DFT results

Within PBEsol, GaAlPSb (space group P3m1) ([0001]–[112̄0] shear strain: +2.25%) is found to have a frequency of the lowest Γ-point optical mode (negative values denote imaginary frequencies) of 51.43 cm^-1.
cadmium mercury selenide (CdHg₄Se₅) (space group I4̄) ((001) plane strained biaxially by -4.5%, remaining dimensions unchanged) was studied in HSE06, where its computed direct band gap equals 0.242 eV.
Within PBEsol, AgInTe2 (space group I-42d) (at 2 GPa) is found to have a computed band gap of 0.17 eV. Experimentally, AgInTe2 (I-42d) at ambient pressure has a band gap of 0.96 eV.
intermetallic Ru₂Co₃Ag₃ (space group Pmm2) was studied in PBEsol, where its total magnetic moment per atom equals 1.00 Bohr magnetons per atom.
Within r2SCAN, titanium cobalt silicide (Ti₃Co₂Si₃) (space group Cmcm) (uniaxial strain ∥ [010]: +2.4%) is found to have a V/N of 13.6 Å^3/atom.
Within r2SCAN+rVV10, SnZn₇Se₄Te₄ (space group Pm) is found to have a Zn-site bond length averaged over the 3 nearest neighbours of 2.674 Å.
FeCuGa2 (space group P4/mmm) (+2.4% uniaxial strain along [001]) was studied in PBEsol, where its average transverse strain equals -0.921 %.
K3Cl2Br (space group P-3m1) was studied in LDA, where its computed direct band gap equals 4.526 eV.
Within rev-vdW-DF2, Ge₂AlTaO₆ (space group R3̄) (R3̄-ordered, unlike-pair fraction 0%) is found to have a ρ_calc of 5.894 g/cm³, a mean distance to the closest neighbouring atom of 1.996 Å, a lattice parameter a of 5.107 Å and a lattice constant c of 33.62 Å.
Within SevenNet-0 (machine-learned potential), barium lead molybdenum oxide (Ba₂PbMoO₆) (space group C2/m) is found to have a VRH shear modulus G of 17.87 GPa, an E_Hill of 50.59 GPa, a νH of 0.415, a polycrystalline longitudinal elastic wave velocity vl of 4.281 km/s, a polycrystalline shear wave velocity of 1.631 km/s and an elastic Debye temperature θD of 215.7 K.
SrCaGeO₄ (space group Cmcm) was studied in HSE06, where its computed band gap equals 4.72 eV.
cobalt gold silicide (Co₂Au₅Si) (space group Pbam) was studied in LDA, where its computed band gap equals 0.00 eV.